DFT results

| crystal | space group | system | functional | result | measured |
|---|---|---|---|---|---|
| Sc2GeSe4 | I41/amd | Bi substituting for Ge, 1 in 4 | DFT (PBEsol) | substitution energy 0.6 eV | - |
| arsenopyrite-type FeAsTe | - | - | r2SCAN meta-GGA | volume 18 Å³/atom | - |
| Mg₂Pt₃Al | Cmmm | Cu atom occupying a Mg lattice site (site 3 of 3), 1 in 12 | SevenNet-0 (machine-learned potential) | substitution energy 1.5 eV | - |
| MgPb3S4 | R-3m | - | DFT (PBEsol) | formation energy -0.7 eV/atom | - |
| Cu₂Ga₂Se₃Te | C2 | In atom occupying a Ga lattice site, 1 in 8 | HSE06 hybrid DFT | computed widest gap near the Fermi level 1.265 eV; computed gap between filled and empty levels 1.265 eV | - |
| WV₃Se₈ | Cm | atomically thin sheet, 1 layer | HSE06+D3(BJ) | largest spin moment on one atom 1.431 μB | - |
| (001)-oriented Sc₂ZrN₃ surface | Immm | 9.5 Å film | HSE12s | density of states within about 0.2 eV of the Fermi level 0.309 states/eV per atom | - |
| HfTa₂Nb₂C₅ | C2/m | - | optPBE-vdW | density of states within about 0.4 eV of the Fermi level 0.322 states/eV per atom | - |
| TlI3 | Pnma | (010) surface, 15.5 Å film | HSE06 hybrid DFT | ionization potential 6.6 eV | - |
| LuVO₄ | C2/c | - | WC | computed widest gap near the Fermi level 2.690 eV; computed gap between filled and empty levels 2.690 eV | LuVO4 (I41/amd): band gap 3.76 eV (optical absorption) |
| Rb₂LiVS₄ | Fddd | Sn atom occupying a vanadium lattice site, 1 in 4 | MACE-MPA-0+D3(BJ) (machine-learned potential) | substitution energy 2.0 eV | - |
| Ta2Se3 | P21/m | (010) surface, 6.7 Å film | r2SCAN meta-GGA | density of states within about 0.2 eV of the Fermi level 0.374 states/eV per atom | - |
| Au8Sb | - | (110) film, about 13 Å thick | r2SCAN meta-GGA | work function 5.0 eV | - |
| (110)-oriented C1b NiMnSb surface | - | 6.2 Å film | MACE-MPA-0 (machine-learned potential) | surface energy 1.1 J/m2 | - |
| La2Rh3Au | R-3m | neutral Rh-on-La antisite, 24-atom cell, from the pure elements | DFT (PBEsol) | formation energy 2.4 eV | - |
| K2BF6 | Cm | (010) surface, 7.8 Å film | r2SCAN meta-GGA | mean distance to the nearest neighbour 1.796 Å; distance between the film's outermost nuclei 7.896 Å; shortest distance between two atoms 1.376 Å | - |